r²SCAN+rVV10 with HSE06 band edges gives substitutional S on the F site (S_F) in C₆H₂PO₂F₅ [P2₁, #4] (Wyckoff site 2a, x = 0.22, y = 0.74, z = 0.64) a zero-phonon line energy E_ZPL for capture of a hole by the defect with charge -1 of 2.83 eV, a lattice relaxation energy for hole capture by the -1 charge state of 0.35 eV, an average phonon energy for hole capture in charge state -1 of 112 meV, a classical hole capture barrier (q = -1) of 4.43 eV, a photoluminescence peak energy for radiative recombination of a valence-band hole with the defect in charge state -1 of 2.48 eV and a luminescence band width at 300 K for capture of a hole by the defect with charge -1 of 0.47 eV. r2SCAN predicts that a Ga–Ti defect pair (Ga_Al–Ti_Al) in sapphire (Al₂O₃) has a (1+/0) CTL above the VBM of 3.63 eV, a (0/1−) CTL above the VBM of 5.53 eV and a (1−/3−) CTL above the VBM of 6.95 eV. HSE06 gives a random solid solution of Lu₂Ru₁.₇₅Sn₀.₂₅O₇ [Fd-3m, #227] a calculated band gap of 1.71 eV. r²SCAN with HSE06 band edges gives Tm on Sn's site in SnGeO4 [Cmmm] (in the growth that favours it most) (remark: further charges may be stable) a defect formation energy E^f for a mid-gap Fermi level of 2.31 eV. HSE06 predicts that C₈H₇EuO₉S [P-1, #2] has a calculated bandgap in the monolayer limit of 2.65 eV. HSE06 predicts that a Ga–Sc defect pair (Ga_Zr–Sc_Zr) in monoclinic ZrO₂ (remark: shallow levels aren't counted) has a min. stable charge state of -2 e. r2SCAN gives a random alloy of Ba3V0.2Nb1.8O8 [R-3m] a volume of 17.3 Å³ per atom. r2SCAN predicts that the (001) AgTi₄(PO₄)₆ surface [P-1, #2] (top layer Ti (out of TiO₂), then 2 O (out of TiO₂) and O) has an atom-projected moment m of the Ag atoms closest to the surface of 0.49 μ_B. r2SCAN predicts that the (111) Mn₅GaSe₈ surface [F-43m, #216] (top layer Mn, then Ga and, on the other side, top layer Mn, then 3 Se) has an average surface energy of the two slab faces of 0.68 J/m² and an average of the principal surface stresses (mean of both faces, tension positive) of 0.5 N/m. r²SCAN with HSE06 band edges gives S vacancy in rock-salt MgS [Fm-3m] (remark: further charges may be stable) a number of unpaired electrons (q = +2) of 0.00, a number of unpaired electrons (q = +1) of 1 and a number of unpaired electrons (q = 0) of 0.00. HSE06 gives substitutional N on the Se site (N_Se) in InAsSe₃ [C2/m, #12] (lattice site 4i, frac. coords [0.43, 0, 0.81]) (remark: further charges may be stable) a (2+/1+) CTL above the VBM of 0.19 eV, a (2+/1+) CTL below the CBM of 0.69 eV, a (1+/1−) CTL above the VBM of 0.39 eV and a (1+/1−) CTL below the CBM of 0.49 eV. r2SCAN predicts that the (010) ε-Au₃In surface (top layer half a layer of AuIn, then 2 Au) has a surface energy σ of 0.67 J/m². HSE06 predicts that a random solid solution of Ti₀.₈₈₁Sn₀.₁₁₉O₂ [P4₂/mnm, #136] has a calculated Eg^SOC of 3.54 eV. r²SCAN+U predicts that the (111) wolframite-type NiMoO₄ surface (top layer O, then O and O) has a surface relaxation Δz of the outer O atoms (relative to the slab center, outward positive) of -0.48 angstrom. r²SCAN with HSE06 band edges predicts that Mg on Li's site in hexagonal Li3P [P63/mmc] (site 4f at 1/3 2/3 0.58, in the growth that favours it most) has an E_form at the VBM (q = +1) of -0.91 eV and an E_form at the VBM (q = 0) of 0.35 eV. r²SCAN with HSE06 band edges predicts that Cd on the As site (Cd_As) in NaCdAs [Pnma, #62] (growth conditions giving the lowest defect formation energy) has an E_form at the VBM (q = +1) of 0.72 eV and an E_form at the VBM (q = 0) of 0.95 eV. When Ca2N (R-3m) is measured, the volume is 24.02 Å³/atom (298 K, diffraction). r²SCAN+rVV10 gives Ca₂N [P-3m1, #164] a volume of 23.8 Å³ per atom. r2SCAN predicts that a neutral Li vacancy (V_Li) in LiCaP₃O₉ [P-1, #2] (lithium chemical potential at its upper limit) has a defect formation energy without geometry optimisation of 6.82 eV and a change in total magnetic moment of 1 μ_B. HSE06 predicts that the (10-11) surface of CsMnI3 [P63/mmc] (ending in half a plane of I over CsI, from the bulk band edges) has an ionization potential (IP) of 6.36 eV. r²SCAN+rVV10 with HSE06 band edges predicts that substitutional Se on the Cl site (Se_Cl) in C₁₁H₁₆Cl₃N₅Pd [P-1, #2] (lattice site 2i, frac. coords [0.05, 0.89, 0.79]) has a (1+/0) CTL above the VBM of 0.38 eV, a (1+/0) CTL below the CBM of 3.48 eV, a (0/1−) CTL above the VBM of 2.21 eV and a (0/1−) CTL below the CBM of 1.66 eV. r²SCAN+rVV10 gives the (-111) surface of C4H14Br4N2Pb [P-1] (ending in Br over HBr, from the bulk band edges) an electron affinity (EA) of 3.17 eV. r²SCAN with HSE06 band edges predicts that Si on the Hf site (Si_Hf) in SrHfSi₃O₉ [P-6c2, #188] has an E_ZPL (electron capture, initial charge +1) of 5.36 eV, a Franck–Condon shift for electron capture at charge +1 of 1.54 eV, an average vibrational quantum for electron capture by a centre of charge +1 of 80 meV, a lower-bound estimate of the Huang–Rhys parameter S for electron trapping in charge state +1 of 19.2, a classical barrier height Eb for radiationless electron capture at defect charge +1 of 2.37 eV and an emission maximum assuming radiative electron capture by a center of charge +1 of 3.82 eV. r2SCAN gives a neutral Ta vacancy in C15 TaCo2 [Fd-3m] (Ta-rich) a defect formation energy without geometry optimisation of 3.00 eV and a change in total magnetic moment of -2.6 μ_B. r2SCAN gives the (001) RhSi₃P₃ surface [P2₁, #4] (top layer P, then SiP, from the bulk band edges) an ionization potential (IP) of 5.72 eV.